| Crystal | Space group | System | experimental value | Theory | Remark | Result |
|---|---|---|---|---|---|---|
| WSSe | P3m1 | - | WSSe (P3m1): optical gap = 1.89 eV (film, 1 layer, 4 K, reflectance contrast and photoluminescence) | AM05 | - | computed widest band gap in the vicinity of the Fermi level 0.697 eV; computed energy gap between occupied and unoccupied states 0.697 eV |
| InGa3P4 | R3m | mercury-on-gallium substitution (Hg_Ga) (site 3 of 3), under +3% of biaxial strain in the (0001) plane ({111} on the underlying cubic axes), 1 in 12 | - | PBEsol | - | computed widest band gap in the vicinity of the Fermi level 0.547 eV; computed energy gap between occupied and unoccupied states 0.000 eV |
| BaAg2S2 | C2/m | under -3% of biaxial strain in the (10-10) plane | - | PBE | - | computed widest band gap in the vicinity of the Fermi level 0.996 eV; computed energy gap between occupied and unoccupied states 0.996 eV |
| InAlSb2 | P3m1 | - | - | r2SCAN | - | computed widest band gap in the vicinity of the Fermi level 0.867 eV; computed energy gap between occupied and unoccupied states 0.867 eV |
| α-CsHF2 | I4/mcm | - | - | PBE | - | computed widest band gap in the vicinity of the Fermi level 6.719 eV; computed energy gap between occupied and unoccupied states 6.719 eV |
| Pb3ZrTi2O9 | Cm | nitrogen-on-oxygen substitution (N_O) (site 3 of 6), 1 in 18 | - | r2SCAN | - | computed widest band gap in the vicinity of the Fermi level 1.834 eV; computed energy gap between occupied and unoccupied states 0.000 eV |
| Sn3GeO8 | Pmmm | neutral tin vacancy defect (Vac_Sn) (site 1 of 3), 24-atom cell | - | PBEsol | - | computed widest band gap in the vicinity of the Fermi level 1.033 eV; computed energy gap between occupied and unoccupied states 0.000 eV |
| TaNbO5 | Pm | - | - | HSE06@PBE | - | computed widest band gap in the vicinity of the Fermi level 3.650 eV; computed energy gap between occupied and unoccupied states 3.650 eV |
| stishovite (silicon dioxide) | - | - | optical gap = 8.75 eV (single crystal, 290 K, optical absorption threshold) | PBE+D3 | - | computed widest band gap in the vicinity of the Fermi level 5.412 eV; computed energy gap between occupied and unoccupied states 5.412 eV |
| WMoSe4 | Pmmn | - | Mo0.5W0.5Se2 (monolayer, P63/mmc): optical gap = 1.57 eV (monolayer, 300 K, photoluminescence) | HSE06@PBE | - | computed widest band gap in the vicinity of the Fermi level 1.320 eV; computed energy gap between occupied and unoccupied states 1.320 eV |
| CdZnO2 | P3m1 | - | - | HSE06 | - | computed widest band gap in the vicinity of the Fermi level 0.975 eV; computed energy gap between occupied and unoccupied states 0.975 eV |
| Zr3Si5C8 | P-4 | antimony-on-silicon substitution (Sb_Si) (site 4 of 4), 1 in 10 | - | LDA | - | computed widest band gap in the vicinity of the Fermi level 0.310 eV; computed energy gap between occupied and unoccupied states 0.000 eV |
| magnesium fluoride | Imma | bismuth-on-magnesium substitution (Bi_Mg), 1 in 8 | undoped MgF2 (P42/mnm): band gap = 12.0 eV | HSE06@PBE | - | computed widest band gap in the vicinity of the Fermi level 4.887 eV; computed energy gap between occupied and unoccupied states 1.918 eV; cell spin magnetic moment 1 Bohr magnetons; largest atomic spin magnetic moment 0.320 Bohr magnetons |
| θ-Al2O3 | C2/m | - | band gap = 7.4 eV (θ) | PBEsol | - | computed widest band gap in the vicinity of the Fermi level 4.649 eV; computed energy gap between occupied and unoccupied states 4.649 eV |
| rutile SnO2 | P42/mnm | neutral H interstitial, under +2% of biaxial strain in the (001) plane, 24-atom cell | undoped SnO2 (tetragonal, P42/mnm): band gap = 3.6 eV | LDA | - | computed widest band gap in the vicinity of the Fermi level 0.606 eV; computed energy gap between occupied and unoccupied states 0.000 eV |
| Sb2Se2Te | R3m | neutral antimony-on-selenium antisite defect (Sb_Se) (3-fold site), 35-atom cell | - | optB88-vdW | - | computed widest band gap in the vicinity of the Fermi level 0.249 eV; computed energy gap between occupied and unoccupied states 0.000 eV |
| ScSnSe2I | I-4m2 | lithium-on-tin substitution (Li_Sn), 1 in 5 | - | PBEsol | - | computed widest band gap in the vicinity of the Fermi level 1.052 eV; computed energy gap between occupied and unoccupied states 0.000 eV |
| Ga3AlN4 | P-43m | neutral aluminum vacancy defect (Vac_Al), 32-atom cell | Al0.25Ga0.75N (alloy): optical gap = 4.2 eV (film, nanostructure, 10 K, approximate absorption edge, waveguide layer in GaN quantum dot heterostructure, photoluminescence excitation) | HSE06@PBE | - | computed widest band gap in the vicinity of the Fermi level 1.761 eV; computed energy gap between occupied and unoccupied states 1.021 eV; cell spin magnetic moment 3 Bohr magnetons; largest atomic spin magnetic moment 0.227 Bohr magnetons |
| HgZn3S2Se2 | Amm2 | - | - | HSE06 | - | computed widest band gap in the vicinity of the Fermi level 1.917 eV; computed energy gap between occupied and unoccupied states 1.917 eV |
| CdIn2S4 | I41/amd | P substituting for S, 1 in 16 | undoped CdIn2S4 (Fd-3m): band gap = 2.35 eV (single crystal, room-temperature optical absorption) | PBEsol+D3 | doubtful: the moment doesn't fit the electron count, so bands are partly filled on this k-mesh | computed widest band gap in the vicinity of the Fermi level 0.446 eV; computed energy gap between occupied and unoccupied states 0.000 eV |
| Ga4Se3S | Imm2 | - | - | optB88-vdW | - | computed widest band gap in the vicinity of the Fermi level 0.932 eV; computed energy gap between occupied and unoccupied states 0.932 eV |
| SnSi5C6 | P3m1 | neutral silicon-on-tin antisite defect (Si_Sn), 48-atom cell | - | r2SCANh | - | computed widest band gap in the vicinity of the Fermi level 2.119 eV; computed energy gap between occupied and unoccupied states 2.119 eV |
| Li3BaGaTe4 | P-43m | neutral Li vacancy, 36-atom cell | - | revPBE+D3(BJ) | - | computed widest band gap in the vicinity of the Fermi level 0.814 eV; computed energy gap between occupied and unoccupied states 0.000 eV |
| LaYAl2O6 | R32 | - | - | RPBE | - | computed widest band gap in the vicinity of the Fermi level 4.594 eV; computed energy gap between occupied and unoccupied states 4.594 eV |